DFT results

| Formula | Symmetry | Case | Functional | Remark | Result | measured |
|---|---|---|---|---|---|---|
| monoclinic AsSb3Se3Te3 | No. 8 | - | LDA | doubtful: it includes the strain energy of another functional's geometry | heat of formation -0.08 eV/atom | - |
| trigonal Mo4STe7 | No. 156 | - | rev-vdW-DF2 | - | lattice parameter along the a axis 3.488 Å; unit-cell parameter c 27.66 Å; mass per unit volume 7.460 g/cm³; mean nearest-neighbour distance 2.682 Å; minimum first-shell coordination distance d_min of Te 2.722 Å; longest Te–X distance (X = first-shell neighbor) 2.740 Å | - |
| rutile GeO2 | P42/mnm | started as rutile | LDA | - | heat of formation -2.04 eV/atom | formation enthalpy = -580.1 kJ/mol (298.15 K) |
| monoclinic GeSn2N4 | No. 11 | +3% strain applied along the [001] axis | PBEsol | - | me* 0.12 m0 | - |
| trigonal In6As5N | No. 157 | (0001) biaxial strain, ε = +1.2% | r2SCAN | - | E_strained − E_unstrained 2.775 meV per atom; average in-plane stress (tensile positive) 1.540 GPa | - |
| tetragonal Gd2MgGe2 | No. 127 | -0.75% strain applied along the [001] axis | MACE-MPA-0 (machine-learned potential) | - | atomic volume 23.2 Å^3/atom | unstrained Gd2MgGe2 (P4/mbm): volume = 22.77 Å³/atom (diffraction) |
| monoclinic Ge3Sn3N8 | No. 9 | - | PBE | - | average of the 4 shortest interatomic distances from the Sn site 2.050 Å | - |
| B3N2Sb | P-6m2 | - | rev-vdW-DF2 | - | softest optical mode frequency at q = 0 (negative if unstable) -475.0 cm^-1 | - |
| trigonal Cu2NiCo | No. 156 | (0001) biaxial strain, ε = -0.8% | LDA | - | average DOS within approximately ±0.2 eV of the Fermi level 0.689 states/eV per atom; near-EF spin polarization -34.32 %; largest local spin magnetic moment μ_spin 1.536 μ_B | - |
| c-BP | - | - | PBE0 | - | computed band gap 2.69 eV | band gap = 2.0 eV (adamantine, 300 K) |
| rhombohedral VLi8O6 | No. 148 | (0001) biaxial strain, ε = +2.25% | PBEsol | - | atomic volume 8.3 Å^3/atom | - |
| Rb2PbO3 | Cmcm | -0.8% uniaxial strain along [100] | PBE+D3 | - | atomic volume 21.0 Å^3/atom | unstrained Rb2PbO3 (Cmc21): volume = 20.34 Å³/atom (diffraction) |
| monoclinic TaLi2SbN4 | No. 12 | - | MACE-MPA-0 (machine-learned potential) | - | B0 110 GPa | - |
| orthorhombic GeCP2H5I3 | No. 38 | - | r2SCAN | - | computed band gap 1.13 eV | - |
| hexagonal NbScSe4 | No. 187 | (0001) biaxial strain, ε = +2.4% | LDA (VWN) | - | average DOS within approximately ±0.2 eV of the Fermi level 1.180 states/eV per atom | - |
| trigonal V2SSe3 | No. 156 | (0001) biaxial strain, ε = +2% | HSE06 | - | computed band gap 0.00 eV | - |
| trigonal AlGaAs2 | No. 156 | - | MACE-MPA-0+D3(BJ) (machine-learned potential) | - | single-crystal elastic constant C44 26.50 GPa; Hill-averaged Poisson ratio 0.322; empirical Vickers hardness estimate 5.041 GPa; polycrystalline longitudinal sound velocity 5.335 km s⁻¹; transverse acoustic velocity vT in polycrystalline form 2.736 km s⁻¹; ΘD (elastic) 321.1 K | - |
| tetragonal CoMnVTi | No. 99 | - | PBE | - | computed band gap 0.00 eV | - |
| Si3Ge2Sn | Imm2 | +2.4% biaxial strain in the (001) plane | GFN1-xTB (tight binding) | - | atomic volume 24.8 Å^3/atom | - |
| 6H-SiC | P63mc | +1% biaxial strain in the (0001) plane | PET-OMat-S+D3(BJ) (machine-learned potential) | - | atomic volume 10.5 Å^3/atom | unstrained SiC (6-layer polytype, P63mc): volume = 10.36 Å³/atom (diffraction) |
| SnSi4C5 | P3m1 | - | PBE+D3 | doubtful: it includes the strain energy of another functional's geometry | heat of formation 0.07 eV/atom | - |
| orthorhombic NaB2VO6 | No. 31 | - | PBE+U | - | computed gap between occupied and unoccupied bands at the sampled k-points (may overestimate the band gap, reported as 0 below 0.1 eV) 2.34 eV | - |
| La5MnOs3O16 | P-1 | - | PBE+U | - | largest local spin magnetic moment μ_spin 4.530 μ_B | - |
| monoclinic NiCo2FeB4 | No. 6 | pressure: 8 GPa | PBE | - | largest local spin magnetic moment μ_spin 0.000 μ_B | - |